Computed values

Calculations on MgLaZn [P-62m] with r2SCAN (remark: without LO-TO splitting) yield a highest Γ-point phonon frequency of 254 1/cm.
Calculations on Ba3Sr3P3ICl2 [Cm] (-2.4% biaxial strain in the (001) plane) with HSE06 yield a lowest Γ-point phonon frequency excluding acoustic modes (imaginary reported as negative) of 57.24 1/cm.
Calculations on SrSnF6 [P312] with HSE06 yield a theoretical direct gap Eg,dir of 8.057 eV.
Experimentally, unstrained HgSe (F-43m) has a volume of 27.98 Å³/atom (diffraction). With Stillinger-Weber (force field), we obtain for zinc-blende HgSe [F-43m] (-2% biaxial strain in the (110) plane) a mean atomic volume of 27.6 Å^3/atom.
With PBEsol, we obtain for orthorhombic TiTaB2 [Amm2] (remark: without LO-TO splitting) a highest Γ-point phonon frequency of 708 1/cm.
Experiment gives Pb (Fm-3m) a transverse speed of sound of 690 m/s, or 0.69 km/s (polycrystal, 293 K, isotropic, unbounded solid) and a Debye temperature of 105 K (0 K, from elastic constants). With r2SCAN, we obtain for hexagonal close-packed Pb (started as C2/m) an aggregate shear-wave velocity VS of 1.002 km s⁻¹ and a Debye temperature from elastic wave velocities of 107.3 K.
Calculations on InAlBi2 [P-4m2] (on the lattice of InAlSb2) with r2SCAN yield an average nearest-neighbor distance ⟨dNN⟩ of 2.738 Å and an average Bi-site bond length (4 nearest neighbors) of 2.756 Å.
With r2SCAN, we obtain for orthorhombic AlBN2 [Pmn21] a lattice parameter a of 2.830 Å, a cell length b of 5.016 Å, a c-axis lattice parameter of 4.518 Å, a theoretical density of 3.408 g/cm3 and an average nearest-neighbor distance ⟨dNN⟩ of 1.636 Å.
In experiments on AgAlSe2 (chalcopyrite, I-42d), the band gap is 2.55 eV. Calculations on tetragonal AgAlSe2 [P42/m] with HSE06 yield a theoretical energy gap of 3.42 eV.
With MACE-MPA-0 (machine-learned potential), we obtain for hexagonal Zr2SnN [P63/mmc] a bulk modulus B0 of 165 GPa.
With mBJ, we obtain for rhombohedral RbBiTe2 [R-3m] an average electron effective mass of 0.21 m₀.
With r2SCAN, we obtain for triclinic ordered Mo0.5W0.5O3 [P-1] a harmonic average of the effective mass of holes over crystal directions of 3.348 m₀, a G_Hill of 41.80 GPa, an E_Hill of 94.55 GPa, an ω_max(Γ) of the simulation cell of 1047 1/cm, an alloy formation enthalpy from the P21/c parent compounds WO3 and MoO3 of 5.905 meV/atom and a Poisson's ratio (Hill) of 0.131.
Calculations on monoclinic Mg4ZnCdSe6 [C2/m] with HSE06 yield a lowest Γ-point phonon frequency excluding acoustic modes (imaginary reported as negative) of 39.32 1/cm.
With PBEsol, we obtain for anatase-type ZrO2 [I41/amd] (+2.4% biaxial strain in the (110) plane, other dimensions held) a strain-induced change in total energy of 17.74 meV/atom and an average in-plane normal stress (+ tensile, − compressive) of 8.357 GPa.
With r2SCAN, we obtain for trigonal HfNb3C2P2 [P3m1] a lowest Γ-point phonon frequency excluding acoustic modes (imaginary reported as negative) of 111.3 1/cm.
With PET-OMat-S (machine-learned potential), we obtain for tetragonal Al2PtPd [P4/mmm] a mean atomic volume of 14.7 Å^3/atom.
Calculations on Cd2AsP3 [C2] with PBEsol yield an average electron effective mass of 0.28 m₀.
Calculations on monoclinic Ca2Sb2O7 [C2/m] with SevenNet-0 (machine-learned potential) yield an E_f of -2.06 eV per atom.
Calculations on monoclinic ordered Hf0.75Ti0.25NBr [Pm] with HSE06+D3(BJ) yield an E_f of -1.86 eV per atom.
With HSE06, we obtain for tetragonal BePbSb2 [I-42d] (+1% biaxial strain in the (100) plane) a theoretical energy gap of 0.00 eV.
With HISS, we obtain for trigonal ordered Mg0.5Hg0.5S [P3m1] a theoretical direct gap Eg,dir of 1.917 eV and a harmonic average of the effective mass of holes over crystal directions of 0.453 m₀.
Calculations on cubic KSrBi [F-43m] with DD-RSH-CAM yield a theoretical direct gap Eg,dir of 1.647 eV.
With WC, we obtain for tetragonal BaGa2 [I41/amd] a mean atomic volume of 27.6 Å^3/atom.
Calculations on tetragonal VMn2 [I4/mmm] with PBEsol yield an electronic density of states near the Fermi level (within about 0.2 eV) of 1.144 states/eV per atom and an average Fermi velocity of 3.157 10⁵ m/s.
With r2SCAN, we obtain for trigonal LiInTe2 [P-3m1] (-1.5% uniaxial strain along [11-20]) a strain-induced change in total energy of 1.096 meV/atom and an applied uniaxial stress (σ > 0 for tension) of -0.878 GPa.
With PET-MAD-S 1.6 (machine-learned potential), we obtain for SrAuZn2Sn [I4mm] a G_Hill of 19.03 GPa, an E_Hill of 51.70 GPa, an elastic modulus C11 of 92.58 GPa, an elastic modulus C12 of 30.39 GPa, an elastic modulus C13 of 55.67 GPa and an elastic modulus C33 of 82.78 GPa.
With HSE06, we obtain for monoclinic ordered CuScS0.5Te1.5 [C2] a theoretical energy gap of 0.43 eV.
Calculations on hexagonal BaNiO3 [P63mc] (+0.8% uniaxial strain along [1-100]) with PBEsol (remark: doubtful) yield an average high-frequency dielectric constant of 6.310 and a mean long-wavelength refractive index of 2.512.
Calculations on Lu2Sn2O7 [C2/m] with PBEsol yield an average electron effective mass of 0.38 m₀.
With HSE06, we obtain for RbLi2F3 [I4/mmm] an average electron effective mass of 0.56 m₀.
Calculations on trigonal Mg3Zn3Se5Te [P3m1] with r2SCAN+rVV10 yield an E_f of -1.07 eV per atom.
As measured, CsAgCl2 (Cmcm) has a volume of 29.84 Å³/atom (diffraction). Calculations on CsAgCl2 [P4/nmm] with rev-vdW-DF2 yield a mean atomic volume of 31.3 Å^3/atom.